DFT results

Compound  Symmetry  lab value  Theory  Remark  Result
dicopper antimonide  #129  a = 4, c = 6.103 Å (C38 type, tetragonal, X-ray diffraction)  revPBE  -  lattice parameter along the a axis 4.069 Å; lattice constant c 6.178 Å
skutterudite CeRu4P12  -  -  PBE+D3  -  net spin moment 0.00 μ_B/atom
kamiokite (Fe2Mo3O8)  -  a = 5.775, c = 10.064 Å (hexagonal polar, 1.7 K, neutron powder diffraction)  revTPSS  -  lattice parameter along the a axis 5.775 Å; lattice constant c 9.939 Å
gold(I) iodide  #138  -  HSE06, corrected for spin-orbit coupling  -  calculated energy gap 3.36 eV
Tl2BiP2S7  C2/c  -  HSE06, corrected for spin-orbit coupling  -  calculated energy gap 2.39 eV
Fe2MnGa  #225  -  DFT-PBEsol  -  m_spin(Fe) 0.00 μB; m_spin(Mn) 2.19 μB
Li3NiCoMnO6  #5  -  r2SCAN+D3  the highest polar mode's  zone-center TO phonon frequency 616 cm^-1
Cs2CdGe3Se8  #19  a = 7.705, b = 12.682, c = 17.821 Å (293 K, diffraction, on the paper's own axes)  vdW-DF3-opt2  -  lattice parameter along the a axis 7.702 Å; lattice parameter b 12.417 Å; lattice constant c 17.929 Å
fcc nickel  -  longitudinal speed of sound = 5.6 km/s (approximate), transverse speed of sound = 3 km/s (isotropic), Debye temperature = 375 K (coarse-grained)  rev-vdW-DF2  -  longitudinal sound velocity 6.13 km s⁻¹; vT 3.29 km s⁻¹; θ_Debye 492 K
sillenite-type bismuth silicon oxide  -  a = 10.104 Å (cubic, 296 K)  revPBE  -  lattice parameter along the a axis 10.406 Å
AlB2-type magnesium diboride  #191  volume = 9.68 Å³/atom (diffraction)  revPBE+D3  -  V/N 9.2 Å³ per atom
Bi12GeO20  I23  shear modulus = 32 GPa, Young's modulus = 82 GPa, Poisson's ratio = 0.28, C11 = 128 GPa (single crystal, 300 K), C12 = 30.5 GPa (single crystal, constant electric field)  revPBE  -  effective isotropic shear modulus μ 20.5 GPa; Young's modulus (isotropic average) 52.7 GPa; isotropic Poisson's ratio 0.289; elastic stiffness constant C11 86.3 GPa; elastic stiffness constant C12 19.4 GPa; elastic stiffness constant C13 19.4 GPa